Crystal & Symmetry & System & observed & Theory & Remark & Result \\
\hline
TiZrN$_{2}$ (110) surface & P4/mmm & 11.0-Å-thick slab & - & PET-OMAD-S (machine-learned potential) & - & surface energy 1.3 J/m² \\
LiFeN & P63mc & (11-20) surface, 8.8 Å film & - & BLYP & doubtful & work function 3.2 eV \\
CsTlTiF$_{6}$ & P3m1 & - & - & DFT-PBEsol & doubtful & lattice constant c 5.163 Å; mean distance from Cs to its 12 nearest neighbours 3.162 Å \\
CoCu$_{2}$ & I4/mmm & - & - & DFT-PBEsol & - & density of states within about 0.2 eV of the Fermi level 0.815 states/eV per atom; mean Fermi velocity 3.581 10⁵ m/s; spin polarisation near the Fermi level -61.30 %; largest spin moment on one atom 1.594 μB \\
Sr$_{2}$HfZrN$_{4}$ & C2/m & - & - & DFT-PBEsol & doubtful: the gap is so narrow that the bands may be inverted & mean electron effective mass 0.22 electron masses \\
hafnium titanate & P2/c & - & - & DFT-PBE & - & volume 13 Å³ per atom \\
WMoS$_{2}$Se$_{2}$ & Pm & arsenic substitutional on selenium (As$_{\mathrm{Se}}$) (site 1 of 4), 1 out of 8 & - & MACE-MPA-0+D3(BJ) (machine-learned potential) & - & substitution energy 1.1 eV \\
antifluorite lithium selenide & - & - & volume = 18.05 Å³/atom (diffraction) & PBEsol+D3 & - & volume 17 Å³ per atom \\
ScBi$_{2}$SbTe$_{6}$ & Cm & - & - & WC & doubtful: differences from other cells or methods may come from unequal k-meshes, smearings or other settings & mean electron effective mass 0.17 electron masses \\
lutetium (0001) surface & P6$_{3}$/mmc & 16.4-Å-thick slab & - & PET-OMat-S (machine-learned potential) & - & surface energy 0.9 J/m² \\
In$_{2}$AlSb$_{2}$As & P3m1 & - & - & SevenNet-0 (machine-learned potential) & - & volume 32 Å³ per atom \\
WPb$_{2}$ (0001) surface & P6$_{2}$22 & 12.7-Å-thick slab & - & PET-OMAD-S (machine-learned potential) & - & surface energy 0.5 J/m² \\
MoSeTe & C2/m & - & - & DFT (LDA) & - & mean electron effective mass 0.53 electron masses \\
cadmium telluride & - & - & - & DFT (LDA) & - & highest zone-centre vibration of the computed cell 155.2 cm⁻¹ \\
In$_{2}$Ga$_{3}$As$_{5}$ (100) surface & Imm2 & 6.3-Å-thick slab & - & DFT-PBE & - & surface energy 0.5 J/m² \\
Al$_{2}$AsSb (11$\bar{2}$0) surface & R3m & 12.7-Å-thick slab & - & DFT-HSE06 & - & computed smallest direct gap 1.884 eV \\
Os4Cd3Si3 & C2/m & (100) surface, 21.0 Å film & - & DFT-r2SCAN & - & work function 3.8 eV \\
SnGeO4 & Cmmm & neutral O interstitial, 24-atom cell & - & r²SCAN+D3(BJ)-ATM & - & computed widest gap near the Fermi level 2.112 eV; computed gap between filled and empty levels 2.112 eV \\
Pd2LiBi & P4/mmm & - & - & DFT-PBEsol & - & lattice constant a 3.405 Å; lattice constant c 5.896 Å; density 10.42 g/cm³; mean distance to the nearest neighbour 2.781 Å; shortest distance between two atoms 2.737 Å \\
Ca4Te3Se & Pm-3m & Bi substituting for Ca (next to 2 Se and 4 Te), 12.5% Bi & - & RPBE & - & largest spin moment on one atom 0.644 μB \\
Pb$_{2}$SnGeS$_{4}$ & Pm & - & - & HSE06@PBE & - & computed smallest direct gap 1.606 eV \\
Ga2AlAs2Sb & Imm2 & neutral Ga vacancy (next to 4 As), 30-atom cell, from the pure elements & - & DFT-PBE & - & formation energy 3.1 eV \\
AlCu (110) surface & P4/mmm & 11.8-Å-thick slab & - & DFT (LDA) & doubtful: it includes the strain energy of another functional's geometry & surface energy 1.4 J/m² \\
NbWSe$_{4}$ & C2/m & - & - & PBE+D3(BJ) & - & volume 20 Å³ per atom \\
SnSiO4 & I-4 & (100) surface, 5.3 Å film & - & PBE+D3(BJ) & - & ionization potential 7.8 eV \\
Pd$_{2}$HgCoO$_{4}$ (100) surface & C2/m & 17.7-Å-thick slab & - & DFT (LDA) & - & mean distance to the nearest neighbour 1.934 Å; distance between the film's outermost nuclei 16.90 Å; shortest distance between two atoms 1.813 Å \\
molybdenum phosphide & P3m1 & carbon substitutional on phosphorus (C$_{\mathrm{P}}$), 1 out of 18 & - & DFT (LDA) & - & lattice constant a 3.174 Å; lattice constant c 3.141 Å; mean distance from the doped site to its 6 nearest neighbours 2.317 Å; change in volume per atom -1.515 % \\
CuBiOTe (100) surface & P4/nmm & 4.1-Å-thick slab & - & PET-OMat-S (machine-learned potential) & - & surface energy 0.2 J/m² \\
PdAu$_{2}$Ag & P2/m & magnesium substitutional on gold (Mg$_{\mathrm{Au}}$) (next to 2 Ag, 6 Au and 4 Pd), 6.25% Mg doping & - & DFT-PBEsol & - & density of states within about 0.4 eV of the Fermi level 0.322 states/eV per atom \\
Co2NiSi6 & I4/mmm & (100) surface, 5.6 Å film & - & DFT (LDA) & - & work function 5.1 eV \\
CdAl (10$\bar{1}$0) surface & R$\bar{3}$m & 5.1-Å-thick slab & - & PBEsol+D3(BJ) & doubtful & density of states within about 0.2 eV of the Fermi level 0.274 states/eV per atom \\
LaRhSi$_{3}$ (100) surface & I4mm & 12.7-Å-thick slab & - & DFT-r2SCAN & - & density of states within about 0.2 eV of the Fermi level 0.347 states/eV per atom \\